Calculated properties

Within hybrid DFT (HSE06), WRh2Cu in Pmmm is found to have a computed band gap of 0.00 eV. tantalum monoarsenide in P-62m was studied in PET-OMat-S (machine-learned potential), where its volume equals 20.3 Å³ per atom. Within DFT (r2SCAN), LaAuSn in P63/mmc is found to have a density of 9.346 g/cm³, a mean distance to the nearest neighbour of 2.961 Å, a lattice constant a of 4.716 Å, a lattice constant c of 8.385 Å and a mean distance from the La site to its 12 nearest neighbours of 3.436 Å. face-centered cubic platinum ((110)-plane biaxial strain: +0.5%) was studied in DFT (r2SCAN), where its volume equals 15.3 Å³ per atom. Experimentally, unstrained Pt (Fm-3m) has a volume of 15.08 Å³/atom (diffraction).